Computed values

In experiments on RbAuI3 (C2/m), the volume is 40.85 Å³/atom (295 K, diffraction).
Q: What does optB88-vdW give for RbAuI$_{3}$ (space group C2/m, No. 12)?
A: The volume is 41.3 Å³/atom.